| formula | space group | case | method | remark | result | expt. |
|---|---|---|---|---|---|---|
| Si5Ge3 | No. 215 | - | DFT-LDA | without LO-TO splitting | top zone-centre optical mode 477 1/cm | - |
| HfZrN2 | No. 12 | C2/m order | SevenNet-l3i5 (machine-learned potential) | - | mean atomic volume 12.0 Å3/atom | - |
| SnSi5C6 | No. 5 | at 5 GPa | GGA-PBE | - | computed E_gap 1.39 eV | - |
| TlGaS2 | I4/mcm | - | DFT-LDA | - | computed E_gap 0.28 eV | TlGaS2 (monoclinic layered, C2/c): band gap = 2.46 eV (300 K) |
| SrCaTi2O6 | Cmmm | - | SevenNet-l3i5 (machine-learned potential) | - | mean atomic volume 11.9 Å3/atom | - |
| Cd3S2Se | No. 12 | -2.4% biaxial strain in the (001) plane | GGA-PBEsol | - | strain energy 10.54 meV/atom; average in-plane stress (σ_xx + σ_yy)/2 (tensile > 0) -3.266 GPa | - |
| In2O3 | No. 148 | +3.6% shear strain between [0001] and [11-20] | r²SCAN | - | average electron effective mass 0.21 m₀ | unstrained In2O3 (Ia-3): electron mass = 0.3 m_e (crystalline) |
| Ce2S2Te | No. 164 | - | HSEsol | - | largest single-site spin moment (m_max) 0.972 μ_B | - |
| PbAl2TiO6 | No. 121 | - | AM05 | - | computed E_gap 1.00 eV | - |
| Sb2Se3 | - | 2D sheet | DFT-LDA | - | computed E_gap 0.46 eV | - |
| YCo4B | No. 191 | spins ferromagnetic | WC | - | density of states within about 0.4 eV of the Fermi energy 1.138 states/eV per atom; spin polarization near E_F -52.54 %; largest single-site spin moment (m_max) 1.484 μ_B | YCo4B (P6/mmm): ordered moment = 1.6 μB (for Co, the larger of two different cobalt moments) |
| BiSbS3 | - | sheet | HSE06@PBE | - | computed lowest direct band-gap energy E_dir 1.957 eV | - |
| Mn2OS | No. 166 | spins ferromagnetic | GGA-PBEsol | - | mean atomic volume 12.2 Å3/atom | - |
| V2S3Se | - | 2D sheet, +2% biaxial strain in its plane | r²SCAN | doubtful | electron affinity χ 5.62 eV | - |
| Cs4F2ICl | No. 127 | - | SevenNet-l3i5 (machine-learned potential) | - | heat of formation -2.16 eV/atom | - |
| GaP | No. 166 | - | r²SCAN | - | computed E_gap 1.06 eV | GaP (zinc blende, F-43m): band gap = 2.26 eV (indirect) |